Computed values

PBEsol run on K (space group Im-3m) finished: density of states within about 0.4 eV of the Fermi energy = 0.768 states/eV per atom
PBEsol run on AlBN2 (space group #26), (010) slab, d_slab = 15.0 Å finished: IP = 5.30 eV
PBEsol+D3(BJ) run on GeSiO4 (space group #47), boron replacing germanium (site 2 of 2), substituted fraction x = 1/6 (remark: doubtful) finished: M_tot per cell = 0.000 Bohr magnetons, maximum atom-resolved spin moment = 0.000 Bohr magnetons
LDA run on Ga3Al3AsSb5 (space group #1) finished: unit-cell edge length a = 4.255 angstrom, b lattice parameter = 7.351 angstrom, c = 11.23 angstrom
SevenNet-l3i5 (machine-learned potential) run on HfVS4 (space group P2/m) (remark: doubtful: it includes the strain energy of another functional's geometry) finished: E_f = -1.13 eV per atom
PBE run on cotunnite plumbous fluoride, (001) slab, d_slab = 11.7 Å finished: avg. NN distance r_NN = 2.397 angstrom, distance between the top and bottom atomic planes of the slab = 9.920 angstrom, shortest interatomic distance = 2.277 angstrom
PBE run on sinoite (disilicon dinitride oxide), germanium replacing silicon, substituted fraction x = 1/12 (remark: doubtful) finished: energy of substitution = 2.84 eV
LDA run on 3C-carborundum, (110) slab, 4.6-Å-thick slab passivated with hydrogen finished: IP = 5.40 eV
PBE run on Fe3Ga, (111) film, around 8 angstroms thick, outermost iron swapped out for nickel finished: electron work function = 4.72 eV
PBEsol run on α-sodium azide, (100) slab, d_slab = 14.8 Å finished: avg. NN distance r_NN = 1.503 angstrom, distance between the top and bottom atomic planes of the slab = 12.66 angstrom, shortest interatomic distance = 1.176 angstrom
PBE run on Mg5Hg3 (space group #193), neutral missing magnesium atom (5-fold site), Mg-rich environment, 32 atoms per supercell finished: ΔE_f = 1.00 eV
PBE+D3(BJ) run on zirconium(IV) telluride (space group #164), neutral missing tellurium atom, in-plane strain: -0.75% biaxial, plane: (0001), cell size: 27 atoms, μ_Zr at the Zr-rich limit finished: ΔE_f = 1.54 eV
PBEsol run on Ca2NI (space group R-3m), (11-20) surface, 5.6 Å film finished: conduction band minimum below the vacuum level = 2.55 eV
LAK run on GaAl4As3Sb2 (space group #8), tin replacing aluminum (site 4 of 4), substituted fraction x = 1/12 (remark: doubtful) finished: M_tot per cell = 0.331 Bohr magnetons, maximum atom-resolved spin moment = 0.031 Bohr magnetons
PBEsol run on HfZr2N3 (space group #164), (10-10) slab, d_slab = 11.1 Å finished: electron work function = 3.83 eV
HSE03 run on PbSnI6 (space group R3), sheet, 1 layer finished: IP = 6.59 eV
HSE06@PBE run on villiaumite (sodium fluoride) finished: theoretical energy band gap = 8.51 eV; vs experiment: band gap = 11.5 eV
r²SCAN run on CoAg (space group #166), (10-10) slab, d_slab = 3.9 Å finished: electron work function = 4.50 eV
r²SCAN run on cadmium germanium diphosphide chalcopyrite, gold replacing cadmium, substituted fraction x = 1/8 finished: theoretical widest gap in the density of states around E_F = 0.993 eV, theoretical E_gap (HOMO-LUMO) = 0.000 eV; vs experiment: undoped CdGeP2 (chalcopyrite, I-42d): band gap = 1.8 eV (298 K)
r²SCAN run on Sn2SeS3 (space group #1) finished: theoretical energy band gap = 2.14 eV
PBEsol run on Sn2Pt2S3Se5, sheet (remark: doubtful) finished: conduction band minimum below the vacuum level = 4.56 eV
r²SCAN run on NaSnP (space group P63mc) finished: theoretical lowest direct bandgap = 1.897 eV
LDA run on ZrNi4As2 (space group #136), (001) slab, d_slab = 9.3 Å finished: density of states within about 0.2 eV of the Fermi energy = 0.829 states/eV per atom
PET-OMat-S (machine-learned potential) run on Au3Y3SeS5 (space group #146) finished: Debye characteristic temperature from elastic data = 162.5 K